spinel Al2CdO4 was studied in SCAN (remark: doubtful: it includes the strain energy of another functional's geometry), where its ΔEf equals -2.77 eV atom⁻¹. In the lab, it shows a formation enthalpy of -1917 kJ/mol (298 K, Kubaschewski's thermochemical tables).

ordered Hf0.5Zr0.5N(010) surface in C2/m (6.4 Å thick film) was studied in r²SCAN, where its N(E) within ~0.2 eV of EF equals 0.506 states/eV per atom.

Al3In in R-3m (under -1.5% of biaxial strain in the (111) plane) was studied in GGA-PBE, where its N(E) within ~0.4 eV of EF equals 0.444 states/eV per atom.

Within HSE, a 2D slab of 4H-GaSe (number of layers: 2) is found to have a calculated VBM–CBM gap of 2.34 eV. In experiments on GaSe (P63mc), the band gap is 3.0 eV (film, 2 layers, 77 K, scanning tunnelling spectroscopy).

Within LDA, PdPtFe2(110) surface in Pmmm (6.5 Å thick film) is found to have a workfunction of 5.14 eV.

CuNi(001) surface in C2/m (16.8 Å thick film) was studied in MACE-MPA-0 (machine-learned potential), where its surface energy per unit area equals 1.79 J/m^2.

Within PBEsol+D3(BJ), ordered Ga0.2Al0.8Sb in Cm is found to have a calculated widest gap in the density of states around EF of 1.071 eV and a calculated HOMO-LUMO energy gap ΔEHL of 1.071 eV. Experiment gives Ga0.2Al0.8Sb (alloy, F-43m) a band gap of 1.49 eV (300 K, cast ingot, p-type 8.6e17 to 2.8e18 cm-3, optical).

The (10-10) surface of PtAu in R-3m (5.7 Å film) was studied in GGA-PBE, where its workfunction equals 5.42 eV.

MoW2(110) surface in Cmme (6.4 Å thick film) was studied in r²SCAN, where its N(E) within ~0.2 eV of EF equals 0.884 states/eV per atom.

TaC in Amm2 was studied in SCAN, where its calculated VBM–CBM gap equals 0.00 eV.

Within HSE06@PBE, ordered AlP0.75As0.25 in R3m is found to have a calculated VBM–CBM gap of 2.03 eV.

Within GGA-PBE, GaP(11-20) surface in R-3m (5.8 Å thick film) is found to have a calculated VBM–CBM gap of 0.17 eV. As measured, bulk GaP (zinc-blende, F-43m) has a band gap of 2.3 eV (indirect).

cubic Ti2C was studied in GGA-PBEsol, where its ΔEf equals -0.71 eV atom⁻¹.

Within GGA-PBEsol, RuLaSi3(100) surface in I4mm (8.5 Å thick film) is found to have a workfunction of 4.05 eV.

Within GGA-PBE, Ni2B(101) surface in I4/mcm (4.9 Å thick film) is found to have a workfunction of 4.94 eV.

Al2Si2O7(001) surface in C2/c (4.4 Å thick film) was studied in GGA-PBEsol, where its surface energy per unit area equals 1.53 J/m^2.

Within HSE, ordered Sc0.5Al0.5N in P4/mmm is found to have a calculated direct gap Eg,dir of 1.832 eV.

ordered In0.25Ga0.5Al0.25Sb in P3m1 was studied in PET-MAD-S 1.6+D3(BJ) (machine-learned potential), where its ΔEf equals -0.19 eV atom⁻¹.

ordered Zn0.25Cd0.75S0.75Se0.25 in Amm2 was studied in GGA-PBE, where its average distance d_avg from Cd to the 4 nearest atoms equals 2.578 Å.

A neutral Nb-on-Ta antisite defect (NbTa) in TaNb2TiC4 in P2/m (32-atom simulation cell, with respect to the elemental phases) was studied in PET-OMAD-S (machine-learned potential), where its defect formation enthalpy ΔHf equals 0.22 eV.

Within WC, TaP(11-20) surface in P-6m2 (8.2 Å thick film) is found to have a workfunction of 4.27 eV.

Substitutional As on the S site (AsS) (next to 3 Ta) in MoTaS4 in P-6m2 (As doping level: 2.78%) was studied in GGA-PBE, where its N(E) within ~0.4 eV of EF equals 0.320 states/eV per atom.

Within rSCAN, In substituting for Zn in B2 AuZn in Pm-3m (1 in 16) is found to have a N(E) within ~0.4 eV of EF of 0.223 states/eV per atom.

SnZrGeSiO8 in Pm was studied in r²SCAN, where its cell length a equals 4.525 Å, its b-axis lattice constant equals 3.025 Å, its cell length c equals 9.212 Å and its angle β between the conventional lattice vectors a and c equals 90.58 °.